Measurements on unstrained InTe (Fm-3m) find a = 6.154 Å. Measurements on unstrained InTe (tetragonal, I4/mcm) find a density of 6.29 g/cm³.
Q: What does r2SCAN give for rocksalt InTe (-1.2% uniaxial strain along [111])?
A: The unit cell dimension a is 6.224 Å, the mass per unit volume is 6.679 g/cc, the nearest-neighbor distance averaged over all atoms is 3.112 Å, the smallest first-neighbour distance of indium is 3.112 Å, the longest In–X distance (X = first-shell neighbor) is 3.112 Å and the average strain perpendicular to the loading direction is 0.423 %.